Q: What does GGA-PBEsol give for wurtzite CdS in P63mc (+2% biaxial strain in the (10-10) plane) (remark: without LO-TO splitting)?
A: The highest zone-center phonon is 287 cm⁻¹.
In the lab, CdS (F-43m) shows a highest zone-centre phonon of 246 cm⁻¹ (film, 4.1 nm, 100 K, in situ resonant Raman).

Q: What does SevenNet-0 (machine-learned potential) give for AgRh5 in Cmmm?
A: The lowest optical phonon at the zone centre (negative if imaginary) is 85.41 cm⁻¹.

Q: What does B3LYP give for Cl3OP in Pmn21 (at 3 GPa)?
A: The calculated band gap is 6.69 eV.

Q: What does GGA-PBEsol give for Fe5Pt6Mn in Cmmm?
A: The magnetic moment is 1.67 μB per atom.

Q: What does r2SCAN meta-GGA give for AgAlSc4Zn2 in C2/m (C2/m ordered phase)?
A: The formation energy is -0.40 eV per atom.

Task: estimate the rev-vdW-DF2 result for As2O2S in C2 ((001)-plane biaxial strain: +4.5%).
Answer: volume 20.5 Å³ per atom

Q: What does GGA-PBEsol give for HgN2 in C2/m (at 0.5 GPa)?
A: The longest distance from Hg to its first shell of neighbours is 3.592 Å and the change in volume is -11.83 %.

Q: What does GLLB-SC give for GeH4 in I-43m (remark: doubtful)?
A: The hole mass (harmonic mean over directions) is 1.616 m_e.

Task: estimate the r2SCAN meta-GGA result for CuPd in R-3m (at 3 GPa).
Answer: density of states within about 0.2 eV of the Fermi level 0.437 states/eV per atom and mean Fermi velocity 6.682 10⁵ m/s

Q: What does GGA-PBEsol give for TiWCo9Cu in R3m?
A: The volume is 11.1 Å³ per atom.

Task: estimate the GGA-PBEsol result for Ca2Cu3Ga in R-3m.
Answer: volume 17.3 Å³ per atom

Q: What does GGA-PBEsol give for Al2Co3Mn in P-3m1 (uniaxially strained by -1.5% along [0001])?
A: The mean transverse strain is 0.292 %.